When zinc-blende GaN (space group F-43m) is calculated with PBE, the formation energy per atom is -0.47 eV per atom. In the lab, GaN (P63mc) shows a formation enthalpy of -0.67 eV per atom (a quantity whose measured values have been debated).
When a free-standing 2D crystal of Ga1 Se1 (+1.5% uniaxial strain in its plane, at right angles to a shortest lattice vector) is calculated with MACE-MPA-0 (machine-learned potential), the softest optical mode frequency at q = 0 (negative if unstable) is 56.02 cm-1.
When Co1 Mg1 O6 Zn4 (space group P3m1) is calculated with r2SCAN (remark: not the ground state), the net magnetization is 0.25 μB per atom.
When Al1 As1 Fe1 N1 (space group P3m1) is calculated with LDA (remark: not the ground state), the net magnetization is 0.88 μB per atom.
When Co1 Ge1 Ni1 Si1 (space group P4mm) is calculated with LDA, the ⟨vF⟩ is 3.581 10⁵ m/s.
When Pb2SnO3 (space group P21/m) (-3.6% uniaxial strain along [100]) is calculated with HSE06@PBE, the calculated direct band gap is 2.670 eV.
When Cd2 S1 Se1 (space group P3m1) (P3m1 order with 38% unlike pairs) is calculated with PET-MAD-S 1.6 (machine-learned potential), the relative energy vs. the P3m1 ordering with 25% heteroatomic pairs is 0.170 meV per atom.
We ran MACE-MPA-0+D3(BJ) (machine-learned potential) on Al2 Ca1 O6 Zr1 (space group I-42m) and found that its softest optical mode frequency at q = 0 (negative if unstable) is -250.3 cm-1.
When Nb2 S1 Se7 W2 (space group Pm) (-2% biaxial strain in the (001) plane) is calculated with PBE+D3(BJ), the V/N is 19.5 Å³/atom.
When fluorite-type CoSi₂ (space group Fm-3m) is calculated with PBEsol, the DOS within ~0.2 eV of EF is 0.339 states/eV per atom and the ⟨vF⟩ is 7.546 10⁵ m/s.
We ran PBE on Fe1 Mn1 Ni3 Pd3 (space group P4mm) (-1.5% biaxial strain in the (001) plane, other dimensions held) and found that its net magnetization is 1.18 μB per atom.
We ran PBEsol on Al1 Cu3 (space group P4/mmm) and found that its V/N is 12.0 Å³/atom.
We ran PBE0@PBE on Ba1 Cl6 Li2 Sr1 (space group P4/mmm) and found that its calculated band gap Eg is 6.39 eV.
We ran PET-MAD-S 1.6+D3(BJ) (machine-learned potential) on Nb1 P1 (space group I4₁md) (-4.5% biaxial strain in the (100) plane) and found that its softest optical mode frequency at q = 0 (negative if unstable) is 192.2 cm-1.
We ran AM05 on Hf1 Nb2 O8 Ti1 (space group Pm) and found that its calculated band gap Eg is 0.00 eV.
We ran LDA on wurtzite AlSb (+0.75% biaxial strain in the (0001) plane) and found that its V/N is 29.1 Å³/atom. In the lab, unstrained AlSb (F-43m) shows a volume of 28.86 Å³/atom (diffraction).
When Ag1 Au2 Cu1 Sn2 (space group Immm) (+1% biaxial strain in the (010) plane) is calculated with vdW-DF-cx (remark: doubtful: it relaxed to a cell whose proportions differ from the given one's by over 8%), the V/N is 19.2 Å³/atom.
We ran PBEsol on Al1 In2 Sb3 (space group Imm2) and found that its V/N is 32.7 Å³/atom.
We ran PBE+D3(BJ) on Nb1 S1 Se1 (space group R3m) (+1.6% biaxial strain in the (0001) plane) and found that its DOS within ~0.2 eV of EF is 0.940 states/eV per atom, its ⟨vF⟩ is 2.200 10⁵ m/s, its strain energy is 6.438 meV per atom and its average in-plane normal stress (+ tensile, − compressive) is 3.307 GPa.
When In3GaP4 (space group P-43m) (-3% uniaxial strain along [111]) is calculated with PET-MAD-S 1.6 (machine-learned potential), the strain energy is 8.126 meV per atom and the stress along the uniaxial loading direction (positive for tension) is -3.522 GPa.
We ran mBJ on Ga2AlPAs2 (space group Imm2) and found that its calculated band gap Eg is 2.04 eV.
We ran LDA on Ag6 In1 Sn1 (space group P4/mmm) and found that its formation energy per atom is -0.03 eV per atom.
When a free-standing 2D crystal of As3 Bi2 Br3 Ga2 is calculated with HSE06@PBE (remark: doubtful), the ionisation energy is 5.93 eV.
When Cd3SSe2 (space group Cc) is calculated with PBE, the formation energy per atom is -0.62 eV per atom.
When Mo1 S4 Ta1 (space group P-6m2) (+1% biaxial strain in the (0001) plane) is calculated with PBE+D3(BJ), the strain perpendicular to the (0001) plane is -0.228 %.
We ran WC on Ta3 W4 (space group I4mm) and found that its DOS within ~0.2 eV of EF is 0.753 states/eV per atom.
When Mn2SeTe (space group P2/m) is calculated with PBEsol+U, the net magnetization is 0.00 μB per atom.
We ran rigid-ion Morse (force field) on ilmenite-type MnGeO3 (space group R-3) (-3.6% uniaxial strain along [0001]) and found that its strain energy is 10.28 meV per atom and its stress along the uniaxial loading direction (positive for tension) is -8.713 GPa.
We ran PBE+D3(BJ) on Ag1 Ge1 Li1 S3 (space group P2₁) and found that its V/N is 21.0 Å³/atom.
When Ta1 W1 (space group Cmmm) is calculated with rev-vdW-DF2, the V/N is 16.8 Å³/atom.
When Al1 Au1 O2 (space group R-3m) is calculated with PBE, the a is 2.869 angstrom, the unit-cell parameter c is 19.02 angstrom, the theoretical density is 9.406 g/cc, the avg. NN distance rNN is 2.128 angstrom, the shortest bond length from O to its first coordination sphere is 1.920 angstrom and the longest O–X distance (X = first-shell neighbor) is 1.920 angstrom.
We ran LDA on Mo1 Re1 Sn2 Te8 (space group P3m1) (remark: doubtful: it includes the strain energy of another functional's geometry) and found that its formation energy per atom is 0.04 eV per atom.